{"formula": "As₂Ga₅N₂P", "sg": "R3m, No. 160", "xc": "PET-MAD-S 1.6 (machine-learned potential)", "cell volume per atom [Å3/atom]": 17.4}
{"formula": "CoMo₄Ti₅", "sg": "P4/mmm, No. 123", "xc": "DFT (PBEsol)", "cell volume per atom [Å3/atom]": 14.8}
{"formula": "lithium hexafluorohafnate", "sg": "P3̄1m, No. 162", "case": "at a pressure of 3 GPa", "xc": "vdW-DF3-opt2", "cell volume per atom [Å3/atom]": 10.5, "lab value": "Li2HfF6 (P-31m) at ambient pressure: volume 11.06 Å³/atom (293 K, diffraction)"}
{"formula": "Cl₆Cs₂FeLi", "sg": "Fm3̄m, No. 225", "xc": "DFT (r2SCAN)", "remark": "not the ground state", "E_f [eV atom⁻¹]": -1.81}
{"formula": "NiO₆Sb₂Sr", "sg": "R3, No. 146", "xc": "DFT (PBEsol)", "max. atomic spin moment m_s [μB]": 1.524}
{"formula": "Ba6Au3Sb2As", "sg": "C2/m", "case": "C2/m order", "xc": "DFT (r2SCAN)", "relative energy vs. Immm ordering [meV/atom]": 0.099}
{"formula": "AlCu₂Ga₅La₂", "sg": "Amm2, No. 38", "xc": "r2SCAN+D3(BJ)-ATM", "cell volume per atom [Å3/atom]": 18.9}
{"formula": "C₁₀H₆As₄O₄", "sg": "Fmmm, No. 69", "case": "biaxially strained by +2.4% in the (001) plane, cell otherwise fixed", "xc": "rVV10", "near-Fermi-level density of states (DOS, window half-width ≈ 0.4 eV) [states/eV per atom]": 0.067, "E_strain [meV/atom]": 0.881, "⟨σ_∥⟩ (tension positive) [GPa]": 0.367}
{"formula": "Ag₆Si₂Sr", "sg": "P4/mmm, No. 123", "xc": "DFT (PBEsol)", "lowest zone-center optical phonon frequency (negative if imaginary) [1/cm]": 70.37}
{"formula": "Fe₂MoNi₅", "sg": "I4/mmm, No. 139", "xc": "rev-vdW-DF2", "remark": "doubtful", "near-Fermi-level density of states (DOS, window half-width ≈ 0.2 eV) [states/eV per atom]": 1.055, "spin polarization around the Fermi energy [%]": -53.80, "max. atomic spin moment m_s [μB]": 2.175}
{"formula": "AsCaHg", "sg": "C2/m, No. 12", "xc": "PBEsol+D3", "remark": "doubtful: the gap is so narrow that the bands may be inverted", "effective mass of electrons [m_0]": 0.18}
{"formula": "Mg₆W", "sg": "Fm3̄m, No. 225", "xc": "OFR2", "near-Fermi-level density of states (DOS, window half-width ≈ 0.2 eV) [states/eV per atom]": 1.116}
{"formula": "I₅TlZn₂", "sg": "C2, No. 5", "xc": "DFT (LDA)", "remark": "doubtful", "hole effective mass (harmonic mean over directions) [m_0]": 1.171}
{"formula": "SnPtO4", "sg": "Cmmm", "case": "+0.75% biaxial strain in the (100) plane", "xc": "r2SCAN+D3(BJ)", "cell volume per atom [Å3/atom]": 11.6}
{"formula": "Al₃C₂P₂V", "sg": "P3̄m1, No. 164", "xc": "DFT (PBEsol)", "lowest zone-center optical phonon frequency (negative if imaginary) [1/cm]": 50.84}
{"formula": "RhInCu2", "sg": "Pmm2", "case": "on the lattice of RhAgCu2", "xc": "optB88-vdW", "near-Fermi-level density of states (DOS, window half-width ≈ 0.2 eV) [states/eV per atom]": 0.482}
{"formula": "CdLa₂O₂P₂Zn", "sg": "P4̄m2, No. 115", "xc": "sX-LDA", "calculated VBM–CBM gap [eV]": 1.53}
{"formula": "Sr4CdS5", "sg": "I4/m", "case": "on the lattice of Sr4PbS5", "xc": "hybrid DFT (HSE06)", "calculated VBM–CBM gap [eV]": 2.93}
{"formula": "CCr₄Ge₂N", "sg": "P3̄m1, No. 164", "case": "ferromagnetic", "xc": "DFT (r2SCAN)", "cell parameter a [Å]": 2.975, "c lattice constant [Å]": 12.32, "crystallographic density D_x [g/cm3]": 6.668, "mean distance to the closest neighbouring atom [Å]": 2.183}
{"formula": "PuRu₂Si₂", "sg": "Fmmm, No. 69", "xc": "DFT (PBEsol)", "remark": "not the ground state", "largest Pu–ligand distance in the first coordination shell [Å]": 3.164}
{"formula": "Al₆OsReU₄", "sg": "P3̄m1, No. 164", "case": "+4.5% [0001] uniaxial strain", "xc": "DFT (PBEsol)", "cell volume per atom [Å3/atom]": 18.0}
{"formula": "AlBa₂O₆W", "sg": "Fm3̄m, No. 225", "xc": "DFT (LDA)", "cell volume per atom [Å3/atom]": 12.0}
{"formula": "Cu₂NaS₄Sb", "sg": "I4̄2m, No. 121", "xc": "SCAN0", "calculated lowest direct bandgap [eV]": 2.168}
{"formula": "Al₆C₃N₂", "sg": "R3̄m, No. 166", "case": "-0.5% [11̄00] uniaxial strain", "xc": "hybrid DFT (HSE06)", "calculated VBM–CBM gap [eV]": 0.28}